Computed values

We ran DFT (r2SCAN) on Co5H (I4/m) and found that its formation energy from the elements is 0.07 eV/atom.
When KNaTe5 (Cmcm, No. 63) is calculated with r2SCAN+rVV10, the formation energy from the elements is -0.52 eV/atom.
When FeHMnO4 (Pm, No. 6) is calculated with r2SCAN+U, the maximum magnetic moment on an individual atom is 3.94 μB, the saturation magnetization is 0.00 T and the energy by which FM order is favored over the best competing order is -32 meV per magnetic atom.
When La2SnTe3 (P-4m2, No. 115) is calculated with HSEsol, the calculated minimum direct band gap is 0.38 eV, the ρ_calc is 7.03 g/cm³ and the energy above the convex hull of competing phases is 28 meV/atom.
When BiO4Re (Cmcm, No. 63) is calculated with r2SCAN+rVV10, the cell volume per atom is 13.1 Å³/atom. As measured, BiO4Re (Cmcm) has a volume of 13.20 Å³/atom (diffraction).
We ran DFT-PBE on Sr4HfN4 (P-1) and found that its ρ_calc is 5.44 g/cm³, its energy above the convex hull of competing phases is -49 meV/atom and its cohesive energy per atom is 4.72 eV/atom.
When MnF3 (manganic fluoride) (P21/c, No. 14) is calculated with r2SCAN+U, the net magnetization is 1.00 μB per atom.
When ThAu2Si2 (I4/mmm) is calculated with DFT (r2SCAN), the shear elastic modulus is 51.4 GPa and the modulus of elasticity in tension is 137 GPa.
When AlBS3 (P61, No. 169) is calculated with DFT (r2SCAN), the clamped-ion permittivity ε∞ computed with the r2SCAN functional is 5.55.
We ran r2SCAN+rVV10 on K2CuAuBr6 (P21/c) and found that its ρ_calc is 4.65 g/cm³, its energy above the convex hull of competing phases is 8 meV/atom and its cohesive energy per atom is 2.85 eV/atom.
We ran r2SCAN+U on Cl4FeMn (P21212, No. 18) and found that its cell volume per atom is 22.0 Å³/atom.
When BaThO3 (I4/mcm) is calculated with DFT (r2SCAN), the ρ_calc is 7.54 g/cm³, the energy above the convex hull of competing phases is 33 meV/atom and the cohesive energy per atom is 6.90 eV/atom. As measured, BaThO3 (phase not stated) has a density of 7.66 g/cm³.
When double perovskite Ba2MgMoO6 is calculated with DFT (r2SCAN), the cell volume per atom is 13.3 Å³/atom.
When O7Pb2Si2Tl2 (P-3m1, No. 164) is calculated with r2SCAN+rVV10, the cell volume per atom is 16.6 Å³/atom.
We ran DFT (r2SCAN) on Ba2InO6Pa (Fm-3m, No. 225) and found that its cell volume per atom is 16.1 Å³/atom.
We ran r2SCAN+rVV10 on Li2FeCl4 (dilithium iron tetrachloride) (Cmmm, No. 65) and found that its net magnetization is 0.00 μB per atom.
When Na3PO4 (sodium orthophosphate) (R3c, No. 161) is calculated with a learned potential, on a structure that the potential relaxed and DFT didn't, the MLIP-relaxed volume (no DFT relaxation) is 12.48 Å³/atom, the formation energy from a machine-learning potential on its own relaxed structure without DFT relaxation is -2.451 eV/atom and the MLIP energy above competing phases (MLIP-relaxed structure, no DFT relaxation) is 27 meV/atom. In experiments on Na3PO4 (P-421c), the formation enthalpy is -2.48 eV/atom (298 K).
We ran r2SCAN+rVV10 on CrLi2O2 (Immm, No. 71) and found that its calculated band-gap energy is 1.70 eV.
We ran r2SCAN+U on Cl3NbTl (P-6, No. 174) and found that its formation energy from the elements is -1.22 eV/atom.
When KLaTe4 (P4/nbm) is calculated with r2SCAN+rVV10 (remark: the crystal is unstable), the exothermicity of the O2 uptake reaction is 7.07 eV per molecule.
When WF3 (tungsten(III) fluoride) (Fd-3m, No. 227) is calculated with r2SCAN+U+rVV10, the ρ_calc is 4.73 g/cm³ and the energy above the convex hull of competing phases is 61 meV/atom.
When Ca2Fe2Ga2C (C2/m) is calculated with the learned potential PET-OMATPES, at its own relaxed structure and not DFT's, the MLIP-relaxed volume is 17.32 Å³/atom, the MLIP formation energy (MLIP-relaxed structures) is -0.165 eV/atom and the MLIP energy above competing phases (MLIP-relaxed structures) is 174 meV/atom.
When ZnP4 (zinc tetraphosphide) (P41212, No. 92) is calculated with DFT (r2SCAN), the cell volume per atom is 18.3 Å³/atom.
When Cu3VO4 (I-42m) is calculated with DD-RSH-CAM with spin-orbit coupling, the calculated Eg^dir − Eg (DD-RSH-CAM) is 0.24 eV.